Computed values

When orthorhombic GeSe (uniaxial [010] strain of +1.5%) is calculated with DD-RSH-CAM, the calculated band-gap energy is 1.3 eV. In experiments on unstrained GeSe (Pnma), the band gap is 1.2 eV (optical).
When VCo3 [P63/mmc] (-3% biaxial strain in the (10-10) plane, other dimensions held) is calculated with PBEsol, the average DOS within approximately ±0.4 eV of the Fermi level is 0.912 states/eV per atom, the energy relative to the unstrained structure is 43.13 meV per atom and the mean biaxial stress (tension positive) is -23.93 GPa.
We ran r²SCAN on Cu2CdGeSe2Te2 [P1] (P1 order with 50% unlike pairs) and found that its average DOS within approximately ±0.4 eV of the Fermi level is 0.332 states/eV per atom and its ΔE vs. C2 order is 69.22 meV per atom.
We ran HSE06 on triclinic MnPbF6 [P-1, triclinic] (in the unit cell of MnSnF6) and found that its net magnetization is 0.0 Bohr magnetons per atom.